{"formula": "PdCsBr3", "sg": "C2/m", "case": "under biaxial strain of +4.5% in the (100) plane, other dimensions fixed", "xc": "r²SCAN+D3(BJ)-ATM", "remark": "without LO-TO splitting", "maximum zone-center phonon frequency (no LO-TO splitting) [1/cm]": 255}
{"formula": "Nb6CN5", "sg": "P-6m2", "xc": "GGA-PBEsol", "remark": "without LO-TO splitting", "maximum zone-center phonon frequency (no LO-TO splitting) [1/cm]": 687}
{"formula": "rock-salt YN", "case": "ε_biax = +0.5% in the (001) plane", "xc": "GGA-PBEsol", "remark": "without LO-TO splitting", "maximum zone-center phonon frequency (no LO-TO splitting) [1/cm]": 208}
{"formula": "La3ZnIn2", "sg": "P4/mmm", "xc": "r²SCAN", "remark": "without LO-TO splitting", "maximum zone-center phonon frequency (no LO-TO splitting) [1/cm]": 114}
{"formula": "2H-TaS2", "case": "+3% axial strain in the [1-100] direction", "lab value": "unstrained TaS2 (2H, P63/mmc): highest zone-centre phonon = 404 cm⁻¹ (single crystal, 300 K, Raman spectroscopy)", "xc": "HSE06+D3(BJ)", "remark": "without LO-TO splitting", "maximum zone-center phonon frequency (no LO-TO splitting) [1/cm]": 421}
{"formula": "fluorite-type Al2Pt", "case": "+1.2% axial strain in the [111] direction", "xc": "SevenNet-l3i5 (machine-learned potential)", "remark": "without LO-TO splitting", "maximum zone-center phonon frequency (no LO-TO splitting) [1/cm]": 237}
{"formula": "PdNa2H6", "sg": "Fm-3m", "case": "+3% axial strain in the [001] direction", "xc": "r²SCAN", "remark": "without LO-TO splitting", "maximum zone-center phonon frequency (no LO-TO splitting) [1/cm]": 2002}
{"formula": "InZr2Mg", "sg": "Fm-3m", "xc": "PET-OMAD-S (machine-learned potential)", "remark": "without LO-TO splitting", "maximum zone-center phonon frequency (no LO-TO splitting) [1/cm]": 256}
{"formula": "CsCl-type RuSi", "sg": "Pm-3m", "xc": "GGA-PBEsol", "remark": "without LO-TO splitting", "maximum zone-center phonon frequency (no LO-TO splitting) [1/cm]": 239}
{"formula": "Sn2NaCsCl6", "sg": "R3", "xc": "r²SCAN", "remark": "without LO-TO splitting", "maximum zone-center phonon frequency (no LO-TO splitting) [1/cm]": 274}
{"formula": "SnCu2BeSeS3", "sg": "P1", "case": "P = 5 GPa", "xc": "GGA-PBEsol", "remark": "without LO-TO splitting", "maximum zone-center phonon frequency (no LO-TO splitting) [1/cm]": 573}
{"formula": "Ca2AlF8", "sg": "C2/m", "case": "+4.5% shear strain between [100] and [010]", "xc": "r²SCAN", "remark": "without LO-TO splitting", "maximum zone-center phonon frequency (no LO-TO splitting) [1/cm]": 617}
{"formula": "Nb4Se3S", "sg": "P-6m2", "case": "at 15 GPa", "xc": "GGA-PBEsol", "remark": "without LO-TO splitting", "maximum zone-center phonon frequency (no LO-TO splitting) [1/cm]": 412}
{"formula": "Zn2Cd2SSe3", "sg": "R3m", "xc": "r²SCAN", "remark": "without LO-TO splitting", "maximum zone-center phonon frequency (no LO-TO splitting) [1/cm]": 288}
{"formula": "Bi2Mn2Ba", "sg": "I4/mmm", "case": "P = 2 GPa", "xc": "GGA-PBEsol", "remark": "without LO-TO splitting", "maximum zone-center phonon frequency (no LO-TO splitting) [1/cm]": 199}
{"formula": "ZnRu2W", "sg": "Fm-3m", "case": "P = 5 GPa", "xc": "HSE", "remark": "without LO-TO splitting", "maximum zone-center phonon frequency (no LO-TO splitting) [1/cm]": 268}
{"formula": "BiAuSrBa", "sg": "F-43m", "xc": "HSE", "remark": "without LO-TO splitting", "maximum zone-center phonon frequency (no LO-TO splitting) [1/cm]": 99}
{"formula": "AlGa3PAs3", "sg": "P3m1", "case": "under biaxial strain of +2% in the (0001) plane, other dimensions fixed", "xc": "GGA-PBEsol", "remark": "without LO-TO splitting", "maximum zone-center phonon frequency (no LO-TO splitting) [1/cm]": 362}
{"formula": "CaSiF6", "sg": "Fm-3m", "xc": "r²SCAN+D4", "remark": "without LO-TO splitting", "maximum zone-center phonon frequency (no LO-TO splitting) [1/cm]": 721}
{"formula": "Ru3W", "sg": "Pmmn", "xc": "MACE-MPA-0 (machine-learned potential)", "remark": "without LO-TO splitting", "maximum zone-center phonon frequency (no LO-TO splitting) [1/cm]": 186}
{"formula": "Y2Lu3Mg", "sg": "P4/mmm", "xc": "r²SCAN", "remark": "without LO-TO splitting", "maximum zone-center phonon frequency (no LO-TO splitting) [1/cm]": 215}
{"formula": "SnTaSe2", "sg": "P-6m2", "case": "-1.5% axial strain in the [1-100] direction", "xc": "GGA-PBEsol", "remark": "without LO-TO splitting", "maximum zone-center phonon frequency (no LO-TO splitting) [1/cm]": 284}
{"formula": "Ag2SrP4", "sg": "I4/mmm", "xc": "PET-MAD-S 1.6 (machine-learned potential)", "remark": "without LO-TO splitting", "maximum zone-center phonon frequency (no LO-TO splitting) [1/cm]": 461}
{"formula": "GaAlIn2PAs3", "sg": "Cm", "xc": "GGA-PBEsol", "remark": "without LO-TO splitting", "maximum zone-center phonon frequency (no LO-TO splitting) [1/cm]": 383}